r2SCAN gives pyrochlore Yb2Ti2O7 a length of lattice vector a of 9.986 Å, a density of 7.389 g/cm³ and an average nearest-neighbor distance of 2.008 Å. When it is measured, a = 10.02 Å (cubic pyrochlore, 250 K, neutron powder diffraction) and the density is 7310 kg/m³.
PBEsol gives B5P3As2 [Imm2] a heat of formation of -0.26 eV per atom.
optB88-vdW gives ordered MgGe0.5Si0.5N2 [P21] a directionally averaged hole effective mass (harmonic mean) of 1.617 m_0.
LDA gives the cobalt silver oxide CoAgO4 [Amm2] a volume per atom of 9.7 Å^3/atom.
PBEsol+D3(BJ) gives InGa2AlSe6 [Cm] a directionally averaged hole effective mass (harmonic mean) of 0.791 m_0.
r2SCAN gives SnGe3O8 [P2] (-2% uniaxial strain along [001]) an E(ε) − E(0) of 4.487 meV/atom and an applied uniaxial stress (σ > 0 for tension) of -7.002 GPa.
RPBE gives CaOsO2S [P4/mmm] (remark: doubtful) a D(E) averaged from about 0.2 eV below to about 0.2 eV above EF of 0.421 states/eV per atom.
LDA predicts that H2TeO4 [P212121] has a computed electronic band gap of 1.68 eV.
PBE gives Sb2AsPO8 [C2] a heat of formation of -1.54 eV per atom.
rev-vdW-DF2 gives WMoSeSTe2 [P3m1] (+1.6% uniaxial strain along [11-20]) an electron effective mass of 0.89 m_0.
PBEsol gives ordered ZrSi0.5Ge0.5O4 [Pmmm] (-0.5% equibiaxial strain in (010)) a directionally averaged hole effective mass (harmonic mean) of 2.364 m_0, an E(ε) − E(0) of 1.042 meV/atom and an avg. in-plane stress (+ = tension) of -2.960 GPa.
PBEsol gives Al3P2As [Imm2] (uniaxially strained by -1.5% along [001]) a static dielectric constant of 10.8.